Calculated properties

CaMgZn2Al2 [P-3m1]; PBEsol; bulk resistivity × MFP, basal plane: 13.28 10⁻¹⁶ Ω m²; out-of-plane (c-axis) ρλ product: 15.87 10⁻¹⁶ Ω m²; Voigt-Reuss-Hill Poisson ratio ν_VRH: 0.292; speed of sound (longitudinal, polycrystalline): 5.036 km/s; speed of sound (shear waves, polycrystal): 2.728 km/s; Debye temperature (elastic): 337.3 K
YScN₂ [Pmmn]; PET-OMat-S (machine-learned potential); lowest q = 0 optical phonon frequency ν_opt (minus sign if imaginary): 105.5 cm⁻¹
GaKS₂ [I4/mcm]; PET-MAD-S 1.6 (machine-learned potential); bulk modulus B_0: 32 GPa
Ga2BN2Sb [Cm]; PBEsol; DOS within ~0.2 eV of E_F: 0.145 states/eV per atom
L12 ZrRh3 [Pm-3m], +3.6% biaxial strain in the (111) plane, other dimensions held; r²SCAN-L; DOS within ~0.2 eV of E_F: 1.001 states/eV per atom; avg. Fermi velocity v_F: 3.937 10⁵ m/s; E(ε) − E(0): 56.44 meV per atom; average in-plane normal stress (+ tensile, − compressive): 15.04 GPa
Ba2Pt2RhAuB4 [C222]; PBEsol; Debye temperature (elastic): 284.8 K
Cu₃Ir₂Pt [P6̄m2], (0001) plane strained biaxially by +1.5%; r2SCAN; DOS within ~0.2 eV of E_F: 1.116 states/eV per atom; E(ε) − E(0): 8.936 meV per atom; average in-plane normal stress (+ tensile, − compressive): 6.644 GPa
ZnAgKSeS [P1̄]; r²SCAN+D3(BJ); calculated band gap: 2.0 eV
paramontroseite VO₂ [Pnma], +2% equibiaxial strain in (001), other strain components zero; PBEsol; lowest q = 0 optical phonon frequency ν_opt (minus sign if imaginary): -28.63 cm⁻¹
Ni₃Ge [P6₃/mmc], ε_[11̄00] = +1.2%, uniaxial; r²SCAN+rVV10; DOS within ~0.2 eV of E_F: 0.646 states/eV per atom; E(ε) − E(0): 1.202 meV per atom; uniaxial stress σ (positive in tension): 2.919 GPa
CaBiO2Cl [Cmcm], on the lattice of PbBiO2Cl; HSEsol; calculated band gap: 4.5 eV
Al₃NiW₂ [R3̄m], ε_[0001] = -3%, uniaxial; EAM (force field) (remark: doubtful: it relaxed to a cell whose proportions differ from the given one's by over 8%); atomic volume: 15 Å3/atom
ordered Cd₀.₂₅Hg₀.₇₅S₀.₂₅Se₀.₂₅Te₀.₅ [Cm]; PBEsol; bulk modulus B_0: 48 GPa
Al₂B₃N₄As [Imm2]; PET-OMAD-S (machine-learned potential); polycrystalline shear modulus in the Voigt-Reuss-Hill approximation: 146.1 GPa; Hill Young's modulus E_H: 359.7 GPa; Voigt-Reuss-Hill Poisson ratio ν_VRH: 0.231; estimated Vickers hardness (empirical correlation): 22.06 GPa; speed of sound (longitudinal, polycrystalline): 10.23 km/s; speed of sound (shear waves, polycrystal): 6.049 km/s
ordered Hg₀.₈Zn₀.₂Se₀.₄Te₀.₆ [R3m], -3% equibiaxial strain in (112̄0), other strain components zero; PBEsol; calculated band gap: 0.0 eV
NbVB8 [C2/m]; PBEsol+DMFT; maximum long-time d-shell magnetic moment in the paramagnetic phase: 0.227 Bohr magnetons; maximum equal-time d-shell moment: 1.771 Bohr magnetons; quasiparticle mass renormalisation: 1.156
Cu₄AgTa [F4̄3m]; r²SCAN+rVV10; calculated band gap: 0.0 eV
Mg₂SrTeO₆ [R3̄], under 7.5 GPa; HSE06; calculated smallest direct gap: 5.804 eV
Co₂CaP₂ [I4/mmm]; LDA; DOS within ~0.2 eV of E_F: 0.671 states/eV per atom; spin polarisation near the Fermi level: 7.32 %; largest local magnetic moment (spin contribution): 0.478 Bohr magnetons [experimental value: ordered moment 0.32 μB (collapsed tetragonal, powder, for Co, neutron diffraction)]
VMo₂C₂ [R3̄m], lattice fixed to that of Ta₂VC₂; PBEsol; out-of-plane (c-axis) ρλ product: 9.940 10⁻¹⁶ Ω m²
Hf2ZrRh [P4/mmm], +0.8% uniaxial strain along [110]; optB88-vdW; atomic volume: 20 Å3/atom
Ga₂In₃AgS₄Se₄ [P4̄]; HSE06; calculated density: 4.699 g/cc; mean nearest-neighbour (NN) spacing: 2.421 Å; lattice parameter a: 5.577 Å; c lattice constant: 11.77 Å; average bond length from In to its 4 closest atoms: 2.532 Å; average bond length from Ga to its 4 closest atoms: 2.368 Å
In₄GeS₃ [I4/mmm]; PET-MAD-S 1.6 (machine-learned potential); lowest q = 0 optical phonon frequency ν_opt (minus sign if imaginary): 29.85 cm⁻¹
CoRu₄Mo [R3], +1.6% equibiaxial strain in (0001), other strain components zero; r2SCAN; mean nearest-neighbour (NN) spacing: 2.616 Å; shortest bond length from Co to its first coordination sphere: 2.610 Å; largest Co–ligand distance in the first coordination shell: 2.735 Å